[HSE06@PBE] NbNO in I4₁md, (1 0 0)-oriented surface, 5.9 Å film: computed minimum direct energy gap = 2.672 eV [lab value: NbNO (P21/c): band gap = 2.3 eV (film, 40 nm, (100) face, absorption edge from transmittance and reflectance)]